Ni3Pd3Si2B [P-62m] by r2SCAN meta-GGA -> formation energy -0.45 eV per atom
LiGa4VO8 [C2/m] by r2SCAN+U -> largest atomic moment 1.54 μB, magnetisation 0.00 T, lead of parallel spins over the best other order -3 meV per magnetic atom
SrEuCo4P4 [P4/mmm] by r2SCAN meta-GGA -> density 6.24 g/cm³, energy above competing phases -1 meV/atom, cohesive energy 4.52 eV/atom, states at Fermi level 0.55 per eV per atom
MgF2 (magnesium fluoride) [I4/m] by HSE06 hybrid DFT -> calculated band gap 9.35 eV [observed: MgF2 (P42/mnm): band gap 12.0 eV]
NdBi (neodymium bismuthide) [Fm-3m] by r2SCAN+rVV10 -> formation energy -1.22 eV per atom [observed: formation enthalpy -53.2 kcal/mol (NaCl type)]
ordered PtBr0.5Cl1.5 [P21] by r2SCAN+D4 -> net magnetic moment 0.00 μB per atom
CaO6 [Ccce] by r2SCAN meta-GGA -> net magnetic moment 0.00 μB per atom
CsTaSe3 [P63/mmc] by r2SCAN+rVV10 -> formation energy -1.16 eV per atom
Cs2CaYBr6 [R3m] by r2SCAN+rVV10 -> formation energy -2.10 eV per atom
Tl5ScO4 [P21/m] by r2SCAN+rVV10 -> formation energy -1.45 eV per atom
Na2GeRuO6 [C2/c] by r2SCAN meta-GGA -> largest atomic moment 1.01 μB, magnetisation 0.00 T, lead of parallel spins over the best other order -2 meV per magnetic atom
KPd2Sb2 [I4/mmm] by r2SCAN meta-GGA -> volume 24.6 Å³ per atom
ScMgSi [Pnma] by r2SCAN meta-GGA -> shear modulus 56 GPa, Young's modulus 137 GPa
spinel ZnCr2S4 [Fd-3m] by DFT (PBE) -> net magnetic moment 0.00 μB per atom [observed: saturation moment per atom 0.8571 μB (single crystal, in a saturating field, 1.5 K, pulsed-field magnetisation)]
Tl2BaHgSe4 [I222] by r2SCAN+rVV10 -> density 7.93 g/cm³, energy above competing phases 9 meV/atom, cohesive energy 3.17 eV/atom
Ba2HgBi2 [Ibam] by r2SCAN+rVV10 -> formation energy -0.91 eV per atom